InGaO2 (P4mm) was studied in rev-vdW-DF2, where its average volume per atom equals 16.2 Å^3/atom.
Within DFT (PBE), cubic ordered Ge₀.₅Si₀.₅O₂ (F4̄3m) is found to have a calculated band gap of 4.08 eV.
Within PET-MAD-S 1.6 (machine-learned potential), hexagonal TiMoN₂ (P6̄m2) (remark: without LO-TO splitting) is found to have a highest optical phonon frequency at Γ of 650 1/cm.
orthorhombic ordered W₀.₅Mo₀.₅ (Cmmm) (+1% biaxial strain parallel to (010)) was studied in DFT (PBE), where its minimum optical phonon frequency ω_min at the Γ point (imaginary modes negative) equals 129.4 1/cm.
Within DFT (PBEsol), pyrochlore Ti₂La₂O₇ is found to have an average volume per atom of 12.7 Å^3/atom. Experiment gives Ti2La2O7 (P21) a volume of 12.65 Å³/atom (diffraction).
cubic RuSnBa₂O₆ (Fm3̄m) was studied in DFT (PBE), where its average volume per atom equals 14.0 Å^3/atom.
Within r2SCAN meta-GGA, monoclinic GaIn₄PSb₄ (Cm) (-2% biaxial strain parallel to (010)) is found to have a calculated band gap of 0.24 eV.
Within DFT (PBEsol), orthorhombic Sn₈AuPd (C222) (-0.75% biaxial strain parallel to (001)) (remark: doubtful) is found to have a density of states N(E) averaged over approximately E_F ± 0.2 eV of 0.429 states/eV per atom and a strain energy per atom of 0.986 meV/atom.
Within DFT (PBE), Ge3SiO8 (Cmmm) is found to have a lattice constant a of 6.237 angstrom, a b lattice parameter of 6.263 angstrom, a c lattice constant of 5.713 angstrom, a theoretical density of 5.565 g/cm^3, an average nearest-neighbor distance of 1.847 angstrom and a minimum first-shell distance around O of 1.799 angstrom.
Within r2SCAN meta-GGA, tetragonal Ni₂SbBr (P4̄m2) is found to have a calculated band gap of 0.00 eV.
monoclinic Hg₆Sn₂Se₅Te₃ (Pm) was studied in rVV10, where its density of states N(E) averaged over approximately E_F ± 0.4 eV equals 0.342 states/eV per atom.
monoclinic NbTaO₅ (P2₁/m) was studied in DFT (PBE), where its calculated smallest valence-to-conduction band gap at the same k-point equals 2.807 eV.
Within MEAM (force field), tetragonal Co₇Mn (P4/mmm) is found to have a bulk modulus of 192 GPa.
trigonal GaBPSb (P3m1) was studied in DFT-LDA, where its ΔH_f equals -0.02 eV/atom.
monoclinic VNb₂TaC₂ (Cm) was studied in MACE-MPA-0 (machine-learned potential), where its VRH shear modulus G equals 79.17 GPa, its Young's modulus (Voigt–Reuss–Hill average) equals 213.0 GPa, its Poisson's ratio (Hill) equals 0.345, its longitudinal sound velocity v_l (polycrystalline) equals 6.035 km/s, its S-wave velocity of the polycrystalline material equals 2.933 km/s and its Debye temperature Θ_D from the average sound velocity equals 414.3 K.
monoclinic Co₃PdSi₄ (Pm) was studied in DFT (PBE), where its theoretical density equals 6.550 g/cm^3, its average nearest-neighbor distance equals 2.295 angstrom, its lattice constant a equals 5.293 angstrom, its b lattice parameter equals 3.147 angstrom, its c lattice constant equals 6.021 angstrom and its angle β between the conventional lattice vectors a and c equals 90.61 deg.
Within DFT (PBEsol), WMo3Ni2Pt2 (Pmm2) is found to have a ΔH_f of -0.17 eV/atom.
cubic Au₃Eu (Fm3̄m) was studied in DFT (PBEsol), where its lattice constant a equals 6.879 angstrom, its theoretical density equals 15.16 g/cm^3 and its average nearest-neighbor distance equals 2.979 angstrom.
hexagonal SiO₂ (P6₃22) (-1.5% biaxial strain parallel to (112̄0)) was studied in non-SCC DFTB (tight binding), where its strain energy per atom equals 0.599 meV/atom and its mean in-plane stress σ_∥ (positive = tensile) equals -0.901 GPa.
Within DFT (PBEsol), cubic Zr₂SrBaO₆ (Fm3̄m) (cell parameters taken from BaSrTi₂O₆) is found to have a m_h* (harmonic average over directions) of 0.569 m₀.
monoclinic SiC (Cm) was studied in PET-MAD-S 1.6 (machine-learned potential), where its average volume per atom equals 11.2 Å^3/atom. In the lab, SiC (R3m) shows a volume of 10.33 Å³/atom (diffraction).
hexagonal Cu₅Co₃Ru₂ (P6̄m2) (-1% biaxial strain parallel to (101̄0)) was studied in DFT (PBE), where its density of states N(E) averaged over approximately E_F ± 0.2 eV equals 0.825 states/eV per atom, its DOS spin polarization near E_F equals -14.68 %, its max. atomic spin moment m_s equals 1.394 μB, its strain energy per atom equals 2.813 meV/atom and its mean in-plane stress σ_∥ (positive = tensile) equals -3.190 GPa.
Within DFT-LDA, monoclinic ordered Mg₀.₂₅Zn₀.₇₅O (Cm) (at a pressure of 2.5 GPa) is found to have a calculated band gap of 1.59 eV. When Mg0.25Zn0.75O (alloy, P63mc) is measured, the band gap is 3.83 eV (film, optical absorption).
Mo4Se7Te (Pm) (+3% biaxial strain in the (001) plane) was studied in GFN1-xTB (tight binding) (remark: doubtful: it relaxed to a cell whose proportions differ from the given one's by over 8%), where its electron effective mass equals 1.09 m₀.